r2SCAN meta-GGA predicts that BaCdSe2O6 (space group R-3) has a V/N of 16.4 A^3/atom. In the lab, BaCdSe2O6 (Pnma) shows a volume of 16.10 Å³/atom (273 K, diffraction). r2SCAN meta-GGA gives Mo1 Si2 Zr1 (space group Pmc2₁, No. 26) a V/N of 15.8 A^3/atom. r2SCAN meta-GGA predicts that TiMoPtAl5 (space group Pmm2) has a V/N of 15.1 A^3/atom. optPBE-vdW predicts that Ca1 Cu1 Ir1 La1 (space group P3m1, No. 156) has a V/N of 25.0 A^3/atom. DFT-LDA predicts that YZn2Ga2 (space group Fmmm) has a V/N of 17.0 A^3/atom. r2SCAN meta-GGA gives Mo2N (space group P-31m) a V/N of 12.2 A^3/atom. In experiments on Mo2N (I41/amd), the volume is 11.76 Å³/atom (diffraction). r²SCAN+SOC gives Au1 Ge2 La1 Mg1 (space group I-4m2, No. 119) a V/N of 21.1 A^3/atom. DFT (PBEsol) gives chalcostibite CuSbS₂ (ε_[001] = -0.5%, uniaxial) a V/N of 20.0 A^3/atom. Measurements on unstrained CuSbS2 (Pnma) find a volume of 20.69 Å³/atom (diffraction).